First-principles data

With WC, we obtain for SnTlLiSb2 (P-4m2, tetragonal) a ΔH_f of -0.03 eV/atom. Calculations on RbOH (Cmcm, orthorhombic) (biaxially strained by +1% in the (001) plane) with PET-OMat-S+D3(BJ) (machine-learned potential) yield a lowest Γ-point phonon frequency excluding acoustic modes (imaginary reported as negative) of -224.7 cm^-1. Calculations on PtSiCSn (P3m1, trigonal) (at 6 GPa) with rev-vdW-DF2 yield a density of states within about 0.2 eV of the Fermi energy of 0.335 states/eV per atom. Experimentally, PdFe (CuAu type, P4/mmm) has an ordered moment of 2.9 μB (for Fe, ordered state). With r2SCAN+rVV10, we obtain for PdFe (Pm-3m, cubic) (remark: not the ground state) a density of states within about 0.2 eV of the Fermi energy of 1.062 states/eV per atom, a mean magnitude of the group velocity on the Fermi surface of 3.315 10⁵ m/s, a spin polarisation of the electronic states near the Fermi level of -76.07 % and a maximum atom-resolved spin moment of 3.317 μB. Calculations on PbSi4C5 (R3m, rhombohedral) with PET-OMat-S (machine-learned potential) (remark: without LO-TO splitting) yield a highest Γ-point phonon frequency of 899 cm^-1. In experiments on AlLaO3 (R-3c), the volume is 10.85 Å³/atom (diffraction). Calculations on rhombohedral perovskite AlLaO3 with r2SCAN+rVV10 yield a mean atomic volume of 10.8 Å³/atom. With PBEsol+SOC, we obtain for WN (P6_3mc, hexagonal) (initially P63mc) a density of states within about 0.4 eV of the Fermi energy of 0.385 states/eV per atom. Calculations on ordered Cs0.5Rb0.5I4 (Pc, monoclinic) with LDA yield a ΔH_f of -1.10 eV/atom.